Simulation summary

* Mg2Pt4B (space group Cmmm, #65), -2% biaxial strain in the (001) plane: MS-PBEl calculated energy gap 0.00 eV
* MgMoN2 (space group P63/mmc), +1.5% shear strain between [11-20] and [0001]: mTASK photon energy at which the absorption coefficient reaches 10 μm⁻¹ 2.401 eV, optical reflectance for 589 nm light 34.28 %, 589 nm refractive index 3.823, extinction coefficient at 589 nm 0.085, 193 nm refractive index 2.964, extinction coefficient at 193 nm 1.741
* D019 Ti3In, +1% biaxial strain in the (0001) plane: r²SCAN ε_zz (z normal to the (0001) plane) -0.597 %
* Cr2NiCu (space group P4/mmm, #123): PET-OMat-S (machine-learned potential) E_form 0.18 eV atom⁻¹
* α-SnS, -1.6% biaxial strain in the (001) plane: GGA-PBEsol (remark: doubtful: it relaxed to a cell whose proportions differ from the given one's by over 8%) harmonic average of the effective mass of holes over crystal directions 0.252 m_e, strain energy 2.145 meV/atom, average in-plane stress (tensile positive) -0.895 GPa [measured: unstrained SnS (orthorhombic, Pnma): hole mass 0.95 m_e (density-of-states)]
* BaEuCu2Se2F2 (space group P4mm): r²SCAN calculated energy gap 0.35 eV
* IrInF6 (space group R-3m): GGA-PBEsol (remark: without LO-TO splitting) top zone-centre optical mode 514 cm⁻¹
* In3B2As5 (space group Imm2, #44), -1.5% biaxial strain in the (100) plane: r²SCAN distance from arsenic to the furthest atom in its first coordination sphere 2.249 Å, ε_zz (z normal to the (100) plane) 1.010 %
* α-WC, -1.5% uniaxial strain along [11-20]: HSE12s DOS near E_F (about ±0.2 eV) 0.089 states/eV per atom, strain energy 5.315 meV/atom, axial stress under uniaxial loading (tensile positive) -11.52 GPa
* NaAu3ZrTe4 (space group Imm2, #44): SevenNet-l3i5 (machine-learned potential) average volume per atom 32.0 Å³ per atom
* 4H-SiC (space group P63mc), started as P63mc (form 2): GFN1-xTB (tight binding) average volume per atom 11.3 Å³ per atom [measured: SiC (24-layer polytype, R3m): volume 10.37 Å³/atom (diffraction)]
* C6H7N3OS (space group P21/c, #14), at 3 GPa: HSE06+D3 a 10.57 Å, lattice parameter b 5.286 Å, lattice parameter c 11.66 Å, mass density 1.735 g/cm3, average nearest-neighbor distance 1.143 Å, shortest O nearest-neighbour distance 1.252 Å
* CeNiAlSn3 (space group Cmcm, #63): r²SCAN average volume per atom 21.8 Å³ per atom
* Zr5Cu3 (space group P4/mmm, #123): MS-PBEl E_form -0.15 eV atom⁻¹
* Cu2InAlO4 (space group P2/m), +1% biaxial strain in the (100) plane: GGA-PBEsol (remark: doubtful) harmonic average of the effective mass of holes over crystal directions 1.168 m_e
* Ca2CoPO6 (space group Fm-3m): MS-B86bl DOS near E_F (about ±0.2 eV) 0.391 states/eV per atom, near-E_F spin polarization -99.99 %, maximum local spin moment 2.918 μB
* Co6Cu2FeNi (space group Amm2): GGA-PBEsol E_form 0.05 eV atom⁻¹
* SnGe3Pb6 (space group I-4m2, #119), +3% biaxial strain in the (001) plane, other dimensions held: PET-MAD-S 1.6 (machine-learned potential) strain energy 16.65 meV/atom, average in-plane stress (tensile positive) 2.354 GPa
* rock-salt InN (space group Fm-3m, #225), at 1 GPa: MACE-MPA-0 (machine-learned potential) B_0 178 GPa [measured: InN (Fm-3m) at ambient pressure: bulk modulus 170 GPa]
* SnCl2O3S2 (space group P3121, #152): HSE06+D3(BJ) calculated energy gap 1.58 eV
* NdPd2Sn2 (space group I4/mmm, #139): GGA-PBEsol average volume per atom 22.2 Å³ per atom
* HfTaSe4 (space group P-3m1), +1.5% biaxial strain in the (0001) plane, other dimensions held: HSE06+D3(BJ) DOS near E_F (about ±0.2 eV) 0.321 states/eV per atom
* SO2 (space group Aea2, #41): rev-vdW-DF2 calculated minimum direct band gap 3.207 eV
* C2N2S (space group Pbca, #61), +2% biaxial strain in the (100) plane: rVV10 electron effective mass m* 1.74 m_e